First-principles data

PBEsol gives the (101) surface of Cu2TlSe2 (I4/mmm) (7.3 Å film) a mean distance to the nearest neighbour of 2.511 Å, a distance between the film's outermost nuclei of 6.551 Å and a shortest distance between two atoms of 2.306 Å. PBEsol gives Ni replacing Ru (Ni_{Ru}) in RuPtCoAl3 (P4mm, #99) (1 of 4 replaced) a lattice constant a of 2.979 Å, a lattice constant c of 8.659 Å, a mean distance from the doped site to its 14 nearest neighbours of 2.713 Å and a change in volume per atom of -0.785 %. MACE-MPA-0 (machine-learned potential) predicts that AlN$_{4}$Sc$_{2}$Y (R3m) has a shear modulus (Hill average) of 127.4 GPa, a Young's modulus (Hill average) of 312.2 GPa, an elastic constant C11 of 364.6 GPa, an elastic constant C12 of 115.6 GPa, an elastic constant C13 of 82.62 GPa and an elastic constant C33 of 415.9 GPa. LDA predicts that a two-dimensional structure of Mo$_{3}$S$_{4}$Se$_{2}$ (Cm) (2-layer) has a hole mass (harmonic mean over directions) of 0.927 m_e. WC gives a neutral In-on-Sr antisite (6-fold site) in Sr11In3Al4 (Fm-3m) (36-atom cell, from the pure elements) (remark: doubtful: it includes the strain energy of another functional's geometry) a formation energy of 0.79 eV. PBEsol predicts that a sheet of In10AlGaTe12 (remark: doubtful) has an ionization energy of 5.41 eV. PET-OMat-S (machine-learned potential) predicts that C$_{5}$NNb$_{3}$Ta$_{3}$ (C2) has a volume of 12.2 Å³ per atom. PBE+D3 predicts that the neutral O vacancy (VO) (next to 1 Cd and 3 Zn) in ordered Cd$_{0.5}$Zn$_{0.5}$O (P3m1) (vs. pure elements, 36 atoms/cell) (remark: doubtful: it includes the strain energy of another functional's geometry) has a formation energy of 3.53 eV. HSE06 gives a Pb atom occupying an In lattice site (PbIn) in a sheet of InSe (1/18 substitution) a largest spin moment on one atom of 0.158 μB. PBEsol gives Bi substituting for Si in willemite-II Si3N4 (I-43d) (1 in 12) (remark: doubtful: the moment doesn't fit the electron count, so bands are partly filled on this k-mesh) a calculated widest gap near the Fermi level of 1.663 eV and a calculated gap between filled and empty levels of 0.000 eV. In the lab, undoped Si3N4 (amorphous) shows a band gap of 5.0 eV (298 K). PBEsol predicts that a neutral Y vacancy in Y2TeO6 (R-3) (36-atom cell) has a mean outward shift of the defect site's first shell of neighbours of 0.269 Å and a largest shift of a host atom of 0.440 Å. PBE gives the O$_{4}$TiV(100) surface (I$\bar{4}$m2) (7.5 Å thick) a mean distance to the nearest neighbour of 1.831 Å, a distance between the film's outermost nuclei of 6.091 Å and a shortest distance between two atoms of 1.737 Å. PBEsol gives ordered TlCl$_{0.5}$Br$_{0.5}$ (R$\bar{3}$m) an elastic constant C33 of 26.17 GPa, an elastic constant C44 of 15.14 GPa, a Poisson's ratio (Hill average) of 0.351, a longitudinal speed of sound in a polycrystal of 2.227 km/s, a transverse speed of sound in a polycrystal of 1.066 km/s and an elastic Debye temperature of 111.0 K. PBEsol gives the Al$_{2}$B$_{2}$N$_{3}$P(010) surface (Cm) (6.7 Å thick) a surface energy of 1.05 J/m². PBEsol gives the NbW(010) surface (Cmme) (4.6 Å thick) a density of states within about 0.2 eV of the Fermi level of 1.198 states/eV per atom. PBE+D3 predicts that a Sb atom occupying a Te lattice site (SbTe) in a sheet of GaTe (1/18 substitution) (remark: doubtful: the moment doesn't fit the electron count, so bands are partly filled on this k-mesh) has a net spin moment of the cell of 0.502 μB and a largest spin moment on one atom of 0.169 μB. SevenNet-l3i5 (machine-learned potential) predicts that a Ge atom occupying a N lattice site (GeN) (next to 5 Sc and 1 Y) in N$_{3}$Sc$_{2}$Y (Cmcm) (1/12 substitution) has a substitution energy of 4.75 eV. LDA predicts that a film, in (110) orientation, of GeSiW (thickness ≈ 9 Å) has a density of states within about 0.2 eV of the Fermi level of 0.596 states/eV per atom. r²SCAN predicts that SSeSn (P3m1) has a calculated widest gap near the Fermi level of 0.645 eV and a calculated gap between filled and empty levels of 0.645 eV. In the lab, SSeSn (alloy, P-3m1) shows a band gap of 1.59 eV (nanostructure, diffuse reflectance). rev-vdW-DF2 predicts that a Cd atom occupying a Sb lattice site (CdSb) (next to 6 Te) in GeSSb$_{2}$Te$_{3}$ (R3m) (1/8 substitution) has a lattice constant a of 4.166 Å, a lattice constant c of 39.92 Å, a mean distance from the doped site to its 6 nearest neighbours of 3.050 Å and a change in volume per atom of -0.951 %. PBEsol predicts that the ilmenite CdO$_{3}$Sn(0001) surface (R$\bar{3}$) (10.0 Å thick) has an electron affinity of 4.82 eV. HSE06 predicts that a two-dimensional structure of ordered In$_{0.5}$Ga$_{0.5}$Se$_{0.5}$Te$_{0.5}$ (R3m) (1-layer slab) has a calculated band gap of 1.20 eV. PBE+D3(BJ) gives a neutral Cd vacancy in wurtzite CdSe (P63mc) (36-atom cell) (remark: doubtful) a net spin moment of the cell of 0.499 μB and a largest spin moment on one atom of 0.100 μB. PBE gives a neutral Sc vacancy (site 2 of 2) in Sc3AlN4 (C2/m) (32-atom cell) a mean outward shift of the defect site's first shell of neighbours of 0.140 Å and a largest shift of a host atom of 0.202 Å.